{"formula": "Sr3Tc2O5(OH)4", "sg": "C2", "xc": "r²SCAN+rVV10", "density [g/cm³]": 5.25, "E_compound − E_competing phases [meV per atom]": 77, "cohesive energy (E_coh) [eV/atom]": 5.06}
{"formula": "HgAsO3", "sg": "P-31m", "xc": "r²SCAN+rVV10", "atomic volume [Å³/atom]": 15.6}
{"formula": "Na2FeO3", "sg": "C2/m", "xc": "r²SCAN", "net magnetic moment μ [μB per atom]": 0.00}
{"formula": "kappa-phase Hf9Mo4Ni", "xc": "r²SCAN", "formation energy [eV/atom]": -0.18}
{"formula": "Cs2TiO3", "sg": "Cmcm", "xc": "HSE", "computed band gap Eg [eV]": 5.08}
{"formula": "PaSbTe", "sg": "I4/mmm", "case": "nonmagnetic calculation", "xc": "r²SCAN+rVV10", "formation energy [eV/atom]": -0.79}
{"formula": "Co2Cr3O12", "sg": "C222", "xc": "r²SCAN+U", "atomic volume [Å³/atom]": 15.0}
{"formula": "ReBrCl3", "sg": "Immm", "xc": "r²SCAN+rVV10", "largest site-resolved magnetic moment [μB]": 0.99, "μ_0M_s [T]": 0.00, "lowest energy among non-FM spin configurations, referenced to FM [meV per magnetic atom]": -69}
{"formula": "Li8CeC", "sg": "P4/nmm", "xc": "r²SCAN", "atomic volume [Å³/atom]": 20.5}
{"formula": "PdCrO4", "sg": "Imma", "xc": "r²SCAN", "net magnetic moment μ [μB per atom]": 0.00}
{"formula": "Ca2FeGaO5", "sg": "Ima2", "xc": "r²SCAN+rVV10", "density [g/cm³]": 4.33, "E_compound − E_competing phases [meV per atom]": -4, "cohesive energy (E_coh) [eV/atom]": 5.54}
{"formula": "HfTaTe", "sg": "P4/nmm", "xc": "GGA-PBE", "net magnetic moment μ [μB per atom]": 0.00}
{"formula": "SbAsO3", "sg": "P2_1/c", "xc": "r²SCAN+D3", "computed band gap Eg [eV]": 3.67}
{"formula": "CuCrSe2", "sg": "R3m", "xc": "HSE", "computed direct band gap [eV]": 1.69}
{"formula": "UO3", "sg": "P63/mmc", "case": "no spin", "xc": "r²SCAN+U", "formation energy [eV/atom]": -2.95, "experiment": "UO3 (phase not stated): formation enthalpy -291 kcal/mol (298 K)"}
{"formula": "AgFeOF2", "sg": "Imma", "xc": "r²SCAN", "atomic volume [Å³/atom]": 11.8}
{"formula": "ZrO2", "sg": "P42/nmc", "xc": "r²SCAN, of the electrons alone, at long wavelengths", "refraction index": 2.253, "birefringence": 0.132, "experiment": "ZrO2 (baddeleyite, P21/c): size of the birefringence 0.07 (single crystal, at 589 nm); ZrO2 (tetragonal, P42/nmc): refractive index 2.05 (film, visible region, approximate)"}
{"formula": "β-tin Si", "xc": "GGA-PBE", "formation energy [eV/atom]": 0.29}
{"formula": "Ba9Mn2O9", "sg": "I4/mmm", "xc": "r²SCAN", "net magnetic moment μ [μB per atom]": 0.00}
{"formula": "Lu2NiSb4", "sg": "P-4m2", "xc": "r²SCAN", "atomic volume [Å³/atom]": 23.9}
{"formula": "Mn2FeCl6", "sg": "P2/m", "xc": "r²SCAN+U+rVV10", "largest site-resolved magnetic moment [μB]": 4.47, "μ_0M_s [T]": 0.60, "lowest energy among non-FM spin configurations, referenced to FM [meV per magnetic atom]": -17}
{"formula": "MgTe", "sg": "P63/mmc", "xc": "HSE", "formation energy [eV/atom]": -0.99, "experiment": "MgTe (P63mc): formation enthalpy -208 kJ/mol (powder, tabulated experimental enthalpy)"}
{"formula": "MgNi4ZnP2", "sg": "Pm", "xc": "r²SCAN", "computed band gap Eg [eV]": 0.00}
{"formula": "Th2Mn3Os", "sg": "P6_3/mmc", "xc": "r²SCAN", "net magnetic moment μ [μB per atom]": 0.00}